r2SCAN meta-GGA gives Ag2Al2Se3Te (C2) (under biaxial strain of -3% in the (001) plane) an a-axis length of 12.27 Å, a cell parameter along the b axis of 5.861 Å, a lattice constant c of 6.345 Å, a ρ of 5.196 g/cm^3, an average nearest-neighbor distance of 2.475 Å and a min. Al–1NN distance of 2.380 Å.
M05-2X predicts that MgHgSi2Sb4 (I-4) has a calculated VBM–CBM gap of 2.7 eV.
PET-OMAD-S (machine-learned potential) gives NaAlS2 (R-3m) a compression modulus of 60 GPa.
OFR2 predicts that SrNi2As2 (I4/mmm) (under biaxial strain of -1.5% in the (100) plane) has an average volume per atom of 17 A^3/atom.
rSCAN predicts that RbTaOI4 (C2) has a CBM effective mass of 1.36 m0.
DFT (PBEsol) predicts that Ba4PBr5 (Immm) has a CBM effective mass of 0.49 m0.
TM gives Mg3MoP4 (Pmn21) (+1% uniaxial strain along [100], other dimensions held) an E(ε) − E(0) of 0.529 meV/atom and a uniaxial stress (+ tensile, − compressive) of 0.797 GPa.
r2SCAN meta-GGA gives lithium peroxide (P-62m) an average volume per atom of 8 A^3/atom. Experiment gives LiO (P63/mmc) a volume of 8.47 Å³/atom (diffraction).